Calculated properties

[PET-MAD-S 1.6+D3(BJ) (machine-learned potential)] beta-gallium monosulfide, +1.5% uniaxial strain parallel to [0001]: atomic volume = 21.6 Å³ per atom [expt.: unstrained GaS (P63/mmc): volume 21.57 Å³/atom (diffraction)]
[HSE06 hybrid DFT] silver diphosphide (space group P2₁/c), -1% (100) biaxial strain: theoretical band gap Eg = 1.15 eV